First-principles data

When CdO (Fm-3m) is measured, the refractive index is 2.49 (NaCl type, average over various wavelengths). At the r2SCAN+D3 level, CdO (Fm-3m) (remark: of the electrons alone, at long wavelengths) shows a refractive index of 2.40 and a birefringence of 0.000.
According to LDA, Ba5Ta4O15 (P-3m1) (remark: of the electrons alone, at long wavelengths) has a refractive index of 2.21 and a birefringence of 0.111.
Measurements on NaBr (Fm-3m) find a refractive index of 1.6412 (at 589.3 nm). According to HSE06+D3, rock-salt sodium bromide (Fm-3m) (remark: of the electrons alone, at long wavelengths) has a refractive index of 1.67 and a birefringence of 0.000.
At the PBE level, rock-salt calcium sulphide (Fm-3m) (remark: of the electrons alone, at long wavelengths) shows a refractive index of 2.23 and a birefringence of 0.000.
At the revPBE+D3 level, chalcostibite copper antimony disulfide (Pnma) (remark: of the electrons alone, at long wavelengths) shows a refractive index of 3.87 and a birefringence of 0.174.
As measured, Li2GeO3 (Cmc21) has a refractive index of 1.7 (at 589 nm). According to revPBE+D3, orthorhombic lithium metagermanate (Cmc21) (remark: of the electrons alone, at long wavelengths) has a refractive index of 1.74 and a birefringence of 0.0491.
As measured, TlCl (Pm-3m) has a refractive index of 2.247 (at 589 nm, 298 K). At the HSEsol level, cubic thallium(I) chloride (Pm-3m) (remark: of the electrons alone, at long wavelengths) shows a refractive index of 2.26 and a birefringence of 0.000.
In experiments on InP (F-43m), the refractive index is 3.45 (at 918 nm). At the r2SCAN level, indium(III) phosphide (using the r2SCAN-rVV10 relaxed structure) (remark: of the electrons alone, at long wavelengths) shows a refractive index of 3.10 and a birefringence of 0.000.
When RbI (Fm-3m) is measured, the refractive index is 1.68 (at 580 nm). According to HSE06, rock-salt RbI (Fm-3m) (remark: of the electrons alone, at long wavelengths) has a refractive index of 1.61 and a birefringence of 0.000.
According to HSE06, orthorhombic terbium manganite (Pnma) (at the r2SCAN geometry) (remark: on the structure from r²SCAN, of the electrons alone, at long wavelengths) has a refractive index of 2.22 and a birefringence of 0.0892.
At the PBE+D3 level, triclinic potassium dimolybdate (P-1) (remark: of the electrons alone, at long wavelengths) shows a refractive index of 1.81 and a birefringence of 0.238.
In the lab, TlBr (Pm-3m) shows a refractive index of 2.418 (at 589 nm). According to r2SCAN+rVV10 with independent particles and r2SCAN+rVV10's gap, at long wavelengths, CsCl-type thallium(I) bromide (using the r2SCAN-rVV10 relaxed structure) has a refractive index of 2.45 and a birefringence of 0.000.
According to r2SCANh, BaLa2ZnO5 (I4/mcm) (remark: of the electrons alone, at long wavelengths) has a refractive index of 2.05 and a birefringence of 0.0249.
According to HSE06+D3, double perovskite Sr2YbNbO6 (remark: of the electrons alone, at long wavelengths) has a refractive index of 2.02 and a birefringence of 0.00829.
Measurements on GeSe (Pnma) find a refractive index of 4.25 (at 589 nm). At the r2SCAN level, alpha-germanium monoselenide (r2SCAN-D4 optimized structure) (remark: of the electrons alone, at long wavelengths) shows a refractive index of 3.49 and a birefringence of 0.190.
At the LDA level, double perovskite barium magnesium tungstate (Fm-3m) (remark: of the electrons alone, at long wavelengths) shows a refractive index of 2.15 and a birefringence of 0.000.
Measurements on BaTi4O9 (Pmmn) find a refractive index of 2.38 (orthorhombic, at 589 nm, least principal value). At the RPBE level, orthorhombic barium tetratitanate (Pmmn) (remark: of the electrons alone, at long wavelengths) shows a refractive index of 2.36 and a birefringence of 0.0585.
According to HSE06, CdCl2-type nickel(II) chloride (using the r2SCAN-rVV10 relaxed structure) (remark: on the structure from r²SCAN+rVV10, of the electrons alone, at long wavelengths) has a refractive index of 1.90 and a birefringence of 0.229.
In the lab, AgBr (Fm-3m) shows a refractive index of 2.253 (bromargyrite (halite type), at 589 nm). At the PBE+D3 level, B1 silver(I) bromide (remark: of the electrons alone, at long wavelengths) shows a refractive index of 2.48 and a birefringence of 0.000.
In the lab, AlSb (F-43m) shows a refractive index of 3.4 (zincblende, 300 K). According to r2SCAN, aluminum antimonide (using the r2SCAN-rVV10 relaxed structure) (remark: of the electrons alone, at long wavelengths) has a refractive index of 3.19 and a birefringence of 0.000.
According to r2SCANh, hexagonal perovskite Ba5Nb4O15 (remark: of the electrons alone, at long wavelengths) has a refractive index of 2.10 and a birefringence of 0.122.
According to r2SCAN with spin-orbit coupling, chalcopyrite zinc tin phosphide (at the r2SCAN geometry) (remark: by independent particles and with the shift to HSE06's gap, at long wavelengths) has a refractive index of 3.14 and a birefringence of 0.0217.
Measurements on SrF2 (Fm-3m) find a refractive index of 1.442 (C1, at 589 nm). At the r2SCAN0 level, fluorite-type strontium fluoride (remark: of the electrons alone, at long wavelengths) shows a refractive index of 1.44 and a birefringence of 0.000.
Experimentally, CoGa2O4 (spinel, Fd-3m) has a refractive index of 1.999 (single crystal, at 600 nm, ellipsometry). According to PBEsol+U, inverse spinel cobalt gallate (Imma) (remark: of the electrons alone, at long wavelengths, on the crystal relaxed again in that, with a U of 3.32 eV on Co) has a refractive index of 2.17 and a birefringence of 0.0322.
Measurements on ZnGeP2 (I-42d) find a refractive index of 3.09 (chalcopyrite) and a size of the birefringence of 0.04 (at 10600 nm). At the PBEsol level, chalcopyrite-type ZGP (at the r2SCAN geometry) (remark: on the structure from r²SCAN, of the electrons alone, at long wavelengths) shows a refractive index of 3.51 and a birefringence of 0.0467.
At the RPBE level, monoclinic bismuth iron molybdate (C2/c) (remark: of the electrons alone, at long wavelengths) shows a refractive index of 2.38 and a birefringence of 0.198.
According to r2SCANh, triclinic barium zinc pyrophosphate (P-1) (remark: of the electrons alone, at long wavelengths) has a refractive index of 1.66 and a birefringence of 0.0453.
In the lab, CdF2 (Fm-3m) shows a refractive index of 1.56 (C1 (fluorite), at 589 nm). According to r2SCAN with spin-orbit coupling, by independent particles and with the shift to HSE06's gap, at 589 nm, cubic cadmium(II) fluoride (at the r2SCAN geometry) has a refractive index of 1.60 and a birefringence of 0.000.
Experiment gives PbMoO4 (I41/a) a refractive index of 2.26 (at 633 nm) and a size of the birefringence of 0.122 (wulfenite, at 589 nm). At the PBEsol level, wulfenite (lead(II) molybdate) (I41/a) (remark: of the electrons alone, at long wavelengths) shows a refractive index of 2.34 and a birefringence of 0.105.
According to r2SCANh, orthorhombic MgTe2O5 (Pbcn) (remark: of the electrons alone, at long wavelengths) has a refractive index of 1.99 and a birefringence of 0.116.
In experiments on LiGaO2 (Pna21), the refractive index is 1.7351 (single crystal, at 580 nm, least principal value). According to PBE0, beta-lithium gallium oxide (remark: of the electrons alone, at long wavelengths) has a refractive index of 1.72 and a birefringence of 0.0286.
At the r2SCAN+U with independent particles and r2SCAN+U's gap, at long wavelengths level, cubic zinc chromite (Fd-3m) (r2SCAN+U relaxed structure) shows a refractive index of 2.21 and a birefringence of 0.00693.